Computed values

GdO4Ta in P2/c / HSE12s / volume per atom: 12.5 Å³ per atom [observed: volume 12.61 Å³/atom (diffraction)]
Mo5Ni4 in I4/mmm, +2% uniaxial strain parallel to [110] / r²SCAN / volume per atom: 13.4 Å³ per atom
BaCa2Cu2Si2 in R-3m / GGA-PBEsol / volume per atom: 25.7 Å³ per atom
BiPSSr4 in I4mm / r²SCAN / volume per atom: 35.5 Å³ per atom
La2Zn6SiGe in Amm2 / HISS / volume per atom: 19.2 Å³ per atom
CuO6SrTe in P312 / GGA-PBEsol / volume per atom: 13.5 Å³ per atom
CrFe4V5 in P4/mmm / GGA-PBEsol / volume per atom: 11.5 Å³ per atom
TaZn7 in Fm-3m, +1.5% uniaxial strain along [111] / GGA-PBEsol / volume per atom: 14.6 Å³ per atom